Computed values

Within PET-OMat-S (machine-learned potential), orthorhombic Rb<sub>2</sub>K<sub>2</sub>SeS in Pmn2<sub>1</sub> (-0.5% (010) biaxial strain) is found to have a mean atomic volume of 35.3 Å3/atom.
Cu2ZnGeTe4 in I-4 was studied in PBEsol, where its mean atomic volume equals 26.6 Å3/atom.
Within r2SCAN+rVV10, cubic Mn<sub>2</sub>CoIn in F-43m (-0.5% (111) biaxial strain) (remark: not the ground state) is found to have a magnetic moment of 2.05 μB/atom. Experimentally, unstrained Mn2CoIn (F-43m) has a saturation moment per atom of 0.475 μB (polycrystal, 5 K, SQUID).
Within rVV10, triclinic TiTeSe<sub>2</sub>S<sub>2</sub> in P-1 (+1.2% (100) biaxial strain) is found to have a computed E<sub>g</sub>^dir of 0.171 eV.